Computed values

Crystal; Space group; Case; Method; Remark; Result; expt.
wurtzite InN; #186; -; PW91; doubtful; "elastic constant C44 45.64 GPa; Poisson's ratio (Hill average) 0.309; Vickers hardness (empirical estimate) 7.577 GPa; longitudinal speed of sound in a polycrystal 5.295 km/s; transverse speed of sound in a polycrystal 2.781 km/s; elastic Debye temperature 363.8 K"; "nanoindentation hardness 8.8 GPa (295 K, nanoindentation on the basal faces), Debye temperature 660 K (298 K); InN (P63mc): C44 55 GPa (film, grazing-incidence inelastic x-ray scattering)"
3C-GeC; -; under biaxial strain of +2% in the (001) plane; DFT-LDA; -; "mean electronic relative permittivity 8.110; long-wavelength refractive index (mean over directions) 2.848; birefringence (extraordinary less ordinary index) -0.054"; -
Bi₂TiAlO₆; #87; -; PET-OMAD-S (machine-learned potential); -; volume 11 Å³ per atom; -
ordered Sn₀.₂Si₀.₈C; #160; -; DFT-LDA; -; theoretical smallest direct gap 2.018 eV; -
Sc₂NbVAl₄Sb₄; #21; under biaxial strain of +0.8% in the (010) plane; GGA-PBEsol; -; "density of states within about 0.4 eV of the Fermi level 0.544 states/eV per atom; energy relative to the unstrained cell 1.505 meV/atom; mean in-plane stress, positive in tension 1.643 GPa"; -
ReO3-type WO₃; -; [111] axis strained uniaxially by -1.5%; GGA-PBE; without LO-TO splitting; highest zone-center phonon frequency 569 cm⁻¹; -
MgZnO2; Cm; Cm order with 44% unlike pairs; LAK; doubtful: it includes the strain energy of another functional's geometry; formation energy -2.4 eV per atom; -
SrZrPd2Bi2; R3m; +0.5% uniaxial strain along [1-100]; PET-OMAD-S (machine-learned potential); -; volume 25 Å³ per atom; -
PtCuAl₄; #65; pressure: 12 GPa; LAK; -; density of states within about 0.2 eV of the Fermi level 0.300 states/eV per atom; -
CoFe; #67; -; GGA-PBE; -; net magnetic moment 2.1 μB per atom; CoFe (CsCl type (B2), Pm-3m): saturation moment per atom 2.35 μB (atomically ordered)
α-SnO; P4/nmm; +1.5% biaxial strain in the (001) plane; optB88-vdW; -; theoretical smallest direct gap 1.996 eV; unstrained SnO (P4/nmm): smallest direct gap 2.27 eV
24R-SiC; #160; under biaxial strain of +2.4% in the (0001) plane; DFT-LDA; doubtful; energy relative to the unstrained cell 21.18 meV/atom; -
ordered Al₀.₂₅Ga₀.₇₅As₀.₅Sb₀.₅; #1; P1 chemical order, 42% hetero-pairs; DFT-LDA; doubtful: it includes the strain energy of another functional's geometry; energy relative to the Cm order -19.49 meV/atom; -
Cs2SrSiO4; P-3m1; -; MACE-MPA-0 (machine-learned potential); -; formation energy -1.4 eV per atom; -
CaPd₂As₂; #139; under biaxial strain of -1.5% in the (001) plane; DFT-LDA; -; density of states within about 0.2 eV of the Fermi level 0.407 states/eV per atom; -
ordered Cd₀.₇₅Hg₀.₂₅Te; #8; -; GGA-PBEsol; -; volume 34 Å³ per atom; -